DFT results

Compound, Space group, Case, Method, Lowest optical phonon frequency at Γ (imaginary shown as negative) [cm⁻¹], Mean high-frequency relative permittivity, Long-wavelength index of refraction (isotropic average), measured
zinc-blende AlP, F-43m, +4.5% shear strain between [110] and [001], r2SCAN+D3(BJ)-ATM, 437.8, 7.344, 2.710, "unstrained AlP (F-43m): electronic permittivity 7.54; unstrained AlP (zincblende, F-43m): refractive index 3 (300 K)"